Calculated properties

Within DSH, Zn4SeTe2S [#8] (+1.6% [001] uniaxial strain) is found to have a calculated smallest direct gap of 2.054 eV.

In experiments on C2H5NO2 (P31) at ambient pressure, the optical gap is 4.86 eV (UV-vis transmission). γ-glycine (C2H5NO2) [#144] (at a pressure of 1 GPa) was studied in DD-r²SCANH, where its calculated smallest direct gap equals 9.483 eV.